According to r²SCAN, cubic perovskite lead zirconate has a calculated band gap of 2.8 eV.
According to GGA-PBEsol, Au1 Cu3 Sr4 in Pmm2, orthorhombic (using the Ca$_4$AuCu$_3$ cell parameters) has a calculated band gap of 0.0 eV.
According to PBEsol+DMFT, MnRh2Ga in I4/mmm (on the lattice of VRh2Ga) has a calculated band gap of 0.0 eV.
According to WC, As1 C2 Sb1 Sc4 in P-6m2, hexagonal (+1% biaxial strain parallel to (11-20)) has a calculated band gap of 0.0 eV.
At the r²SCAN level, a two-dimensional structure of Pt3 S2 Se2 Te2 (biaxial in-plane strain ε = -1%) shows a calculated band gap of 0.8 eV.
According to HSE03, ordered AlP$_{0.8}$Sb$_{0.2}$ in R3m, rhombohedral has a calculated band gap of 0.4 eV.
According to MS0, Br5 I1 Mg2 Mn1 in Cm, monoclinic (without spin polarization) has a calculated band gap of 0.0 eV.
When C2 Mn1 N2 S2 (C2/m) is measured, the band gap is 4.2 eV (powder, diffuse reflectance). At the MGGAC level, C2 Mn1 N2 S2 in C2/m, monoclinic (parallel spins) shows a calculated band gap of 2.1 eV.
According to SCAN+rVV10, RuRhCo2Al4 in I4/mmm (+0.75% biaxial strain in the (001) plane) has a calculated band gap of 0.0 eV.
Measurements on C22F14 (P21/c) find a band gap of 2.5 eV (film, 10 nm). According to r2SCAN+D3(BJ), perfluoropentacene in P2$_1$/c, monoclinic has a calculated band gap of 0.4 eV.
At the r²SCAN level, Cd1 Na1 Rb1 Te2 in P2/c, monoclinic shows a calculated band gap of 2.0 eV.
At the r²SCAN level, Al1 Fe1 H6 Na1 in P312, trigonal ((0001)-plane biaxial strain: +1.5%, cell clamped out of plane) shows a calculated band gap of 1.6 eV.
According to SCAN+rVV10, C3 Ge5 Pb1 Si7 in R3m, rhombohedral has a calculated band gap of 0.0 eV.
According to HSE, Al2 In3 N2 P3 in R3m, rhombohedral (-3% biaxial strain parallel to (0001)) has a calculated band gap of 0.0 eV.
At the rSCAN level, Fe1 La1 O6 Ru2 in R3, rhombohedral shows a calculated band gap of 0.0 eV.
According to GLLB-SC, silver tetrachloroaurate in C2/m, monoclinic has a calculated band gap of 1.7 eV.
According to GW (G0W0@r2SCAN), Al2 Mg1 Se4 in R-3m, rhombohedral has a calculated band gap of 2.9 eV.
At the vdW-DF3-opt2 level, ScInGa2Se6 in Imm2 shows a calculated band gap of 0.0 eV.
According to DSH, lithium cobalt oxide in P6$_3$/mmc, hexagonal has a calculated band gap of 5.6 eV.
At the r²SCAN level, Ba1 Ni1 O8 S2 in R-3, rhombohedral (using the BaNiSe$_2$O$_8$ cell parameters) shows a calculated band gap of 3.2 eV.
According to HSE, Fe1 Mo1 P2 Sr1 in I-4m2, tetragonal (parallel spins) has a calculated band gap of 0.0 eV.
At the HSE level, C2 Ge1 Pb5 in Pm, monoclinic shows a calculated band gap of 0.0 eV.
According to mBJ, Ca1 Ge2 O6 Zn1 in R-3, rhombohedral has a calculated band gap of 5.4 eV.
At the HSE level, CdAl2SnO6 in P-3m1 (-2% biaxial strain in the (0001) plane) shows a calculated band gap of 0.7 eV.
As measured, unstrained Ag2 Ge1 S3 (Cmc21) has a band gap of 1.98 eV (optical absorption edge). According to SCAN0, Ag2 Ge1 S3 in Cmc2$_1$, orthorhombic (+2.4% biaxial strain parallel to (100)) has a calculated band gap of 2.3 eV.
According to HSE06+D3(BJ), C$_{15}$H$_{15}$N$_3$O$_2$ in P-1, triclinic (at p = 2 GPa) has a calculated band gap of 1.8 eV.
As measured, LiO (P63/mmc) has an optical gap of 3.0 eV (powder, 295 K, UV/Vis diffuse reflectance). At the HSE level, Föppl-structure lithium peroxide shows a calculated band gap of 4.6 eV.
According to r²SCAN, γ-MnS in P63mc (at 3 GPa) (remark: not the ground state) has a calculated band gap of 0.5 eV.
According to HSE, C2 Si3 in Imma, orthorhombic (at p = 4.5 GPa) has a calculated band gap of 0.0 eV.
At the GW (G0W0@r2SCAN) level, MgMn₃SeSTe₂ in Cm (at the lattice parameters of MgCd₃SeSTe₂) shows a calculated band gap of 1.8 eV.
Measurements on unstrained HfSe3 (ZrSe3 type, P21/m) find an optical gap of 1.02 eV (diffuse reflectance spectroscopy). According to r2SCAN+D3(BJ), hafnium triselenide in P2$_1$/m, monoclinic ([010] axis strained uniaxially by +1.5%) has a calculated band gap of 0.6 eV.
At the DD-r2SCANH level, CClN in Pmmn (at 1.5 GPa) shows a calculated band gap of 9.2 eV.